At the DFT-r2SCAN level, zinc aluminate spinel shows a cell length a of 8.079 Å, a volumetric mass density of 4.619 g/cc, a mean nearest-neighbour distance of 1.917 Å and a mean bond length at the Al site for 6-fold coordination of 1.912 Å. Experiment gives it a = 8.1 Å (H1_1 (spinel type), diffraction) and a density of 4.6083 g/cm³ (gahnite, X-ray density).
At the DFT-r2SCAN level, NaBeP (P-6m2) shows a cell length a of 3.664 Å, a lattice parameter c of 4.457 Å, a volumetric mass density of 2.018 g/cc and a mean nearest-neighbour distance of 2.435 Å.
According to r2SCAN+rVV10, plumbous oxide (Pnma) ((100) biaxial strain, ε = -1%) has a cell length a of 12.14 Å, a lattice constant b of 3.460 Å, a lattice parameter c of 3.531 Å, a volumetric mass density of 9.995 g/cc, a mean nearest-neighbour distance of 2.220 Å and a shortest Pb nearest-neighbour distance of 2.220 Å. Measurements on unstrained PbO (phase not stated) find a density of 9.5 g/cm³ (given as specific gravity).
According to DFT-r2SCAN, monoclinic zirconium(IV) oxide (-2.4% [010] uniaxial strain) has a cell length a of 5.202 Å, a lattice constant b of 5.100 Å, a lattice parameter c of 5.396 Å, a volumetric mass density of 5.800 g/cc, a mean nearest-neighbour distance of 2.072 Å and a shortest Zr nearest-neighbour distance of 2.036 Å. In the lab, ZrO2 (P21/c) shows a = 5.147, b = 5.204, c = 5.313 Å (X-ray powder diffraction, on the paper's own axes). In the lab, unstrained ZrO2 (α, P21/c) shows a density of 5.68 g/cm³.
According to DFT-HSE06, cadmium(II) selenide (P42/mnm) has a cell length a of 7.476 Å, a lattice parameter c of 4.366 Å, a volumetric mass density of 5.210 g/cc, a mean nearest-neighbour distance of 2.635 Å and a mean bond length at the Cd site for 4-fold coordination of 2.665 Å. As measured, CdSe (P63mc) has a density of 5.74 g/cm³ (300 K).
According to DFT-r2SCAN, NaLiIn2Te4 (I-4) has a cell length a of 6.808 Å, a lattice parameter c of 12.46 Å, a volumetric mass density of 4.430 g/cc, a mean nearest-neighbour distance of 2.836 Å, a shortest In nearest-neighbour distance of 2.802 Å and a d_max from In to its first coordination shell of 2.815 Å.
At the DFT-HSE06 level, Cd5S3Te2 (I-4m2) (-1.5% [001] uniaxial strain) shows a cell length a of 4.399 Å, a lattice parameter c of 29.98 Å, a volumetric mass density of 5.229 g/cc, a mean nearest-neighbour distance of 2.643 Å, a shortest S nearest-neighbour distance of 2.571 Å and a d_max from S to its first coordination shell of 2.584 Å.
According to DFT-r2SCAN, LaPdSi (I41md) (+1.5% uniaxial strain along [110]) has a cell length a of 4.302 Å, a lattice parameter c of 14.61 Å, a volumetric mass density of 6.716 g/cc, a mean nearest-neighbour distance of 2.708 Å, a shortest La nearest-neighbour distance of 3.206 Å and a d_max from La to its first coordination shell of 3.327 Å.